First-principles data

* Mg₂Pb intermetallic [No. 225]: PET-OMat-S (machine-learned potential) average volume per atom 27.5 Å3/atom [measured: volume 26.38 Å³/atom (293 K, diffraction)]
* Ba₅Ga₅Al intermetallic [No. 187]: PET-OMAD-S (machine-learned potential) average volume per atom 29.8 Å3/atom
* uranium nickel antimonide UNiSb₂ [No. 129]: r²SCAN (remark: not the ground state; doubtful) average volume per atom 22.4 Å3/atom
* WMo₁₀ intermetallic [No. 12]: PBEsol average volume per atom 15.4 Å3/atom
* RuNiGeSi [No. 4]: r²SCAN average volume per atom 12.7 Å3/atom
* MAX-phase Ti₂GaN, [1-100] axis strained uniaxially by -0.8%: r²SCAN average volume per atom 12.8 Å3/atom
* BaOsF6 [R-3m]: HSE06 average volume per atom 15.1 Å3/atom
* PbB₂O₄ [No. 66]: PBEsol average volume per atom 11.1 Å3/atom
* Rh₂Co intermetallic [No. 12]: MACE-MPA-0 (machine-learned potential) average volume per atom 13.2 Å3/atom
* VPt4Se10 [C2/m]: rev-vdW-DF2 average volume per atom 20.7 Å3/atom
* Al3B3Sb4As2 [P3m1], -0.8% biaxial strain in the (0001) plane: r²SCAN+SOC average volume per atom 21.5 Å3/atom
* Ba2TlSbO6 [Fm-3m]: r²SCAN average volume per atom 14.9 Å3/atom
* Ga₅N₄Sb [No. 160]: PBEsol average volume per atom 14.2 Å3/atom
* Y4SnTe4 [C2/m], -1.5% biaxial strain in the (100) plane: MACE-MPA-0 (machine-learned potential) average volume per atom 32.5 Å3/atom
* CeAg3Sb2 [P-3m1]: r²SCAN average volume per atom 23.5 Å3/atom
* ReNi₇ intermetallic [No. 187]: MS-B86bl average volume per atom 10.9 Å3/atom
* CaGdPTe [No. 160]: PBEsol average volume per atom 26.7 Å3/atom
* W₂Mo₂Se₃Te₅ [No. 156]: rev-vdW-DF2 average volume per atom 23.5 Å3/atom
* CrCo intermetallic [No. 221]: PBEsol (remark: doubtful) average volume per atom 11.1 Å3/atom
* C14 YOs₂, +3.6% equibiaxial strain in (0001): r²SCAN average volume per atom 18.3 Å3/atom
* RuCo3Pt2Ni2 [P-4m2], at 4 GPa: MACE-MPA-0 (machine-learned potential) average volume per atom 12.5 Å3/atom
* DyTi₂InGa₃ intermetallic [No. 42]: MACE-MPA-0 (machine-learned potential) average volume per atom 18.7 Å3/atom
* TaPd6Zn [P4/mmm], at 3 GPa: PET-OMat-S (machine-learned potential) average volume per atom 15.0 Å3/atom
* Ga₂SeS [No. 160], +2% equibiaxial strain in (0001): LDA average volume per atom 22.6 Å3/atom
* GaAl₂B₂Sb₅ [No. 160], at 2 GPa: PBEsol average volume per atom 23.7 Å3/atom
* Ag₈Al intermetallic [No. 139]: vdW-DF2 average volume per atom 19.6 Å3/atom
* copper thallium selenide Cu₂TlSe₂ [No. 139]: PBEsol average volume per atom 20.2 Å3/atom
* Al₅PAs₄ [No. 166], [0001] axis strained uniaxially by +1.2%: GFN1-xTB (tight binding) average volume per atom 16.7 Å3/atom
* Ag3CuCl8 [R-3m]: vdW-DF2 average volume per atom 23.6 Å3/atom
* titanium vanadium platinum sulfide TiVPtS₆ [No. 8], -1% equibiaxial strain in (010): rev-vdW-DF2 average volume per atom 18.1 Å3/atom
* strontium tin titanium oxide SrSn₃Ti₄O₁₂ [No. 38], at 8 GPa: r²SCAN average volume per atom 11.9 Å3/atom
* antiperovskite Sr3SnO [Pm-3m]: r²SCAN average volume per atom 27.4 Å3/atom